Calculated properties

With DFT-HSE06, we obtain for HfTiNbGa in Cmm2 a computed band-gap energy of 0.00 eV.
With DFT-HSE06, we obtain for Al₂O₃ in P6₃/mmc (remark: without LO-TO splitting) a highest-frequency Γ mode without LO–TO splitting of 856 1/cm. In experiments on Al2O3 (corundum, R-3c), the highest zone-centre phonon is 751 cm⁻¹ (ceramic, Raman backscattering).
With DFT-PBEsol, we obtain for Cr2InB2 in Cmmm (+4.5% uniaxial strain along [010], other dimensions held) (remark: without LO-TO splitting) a highest-frequency Γ mode without LO–TO splitting of 898 1/cm.
Calculations on Zr₃CuAl₃Sn₂ in P6̄2m with PET-MAD-S 1.6 (machine-learned potential) yield a bulk modulus K of 105 GPa.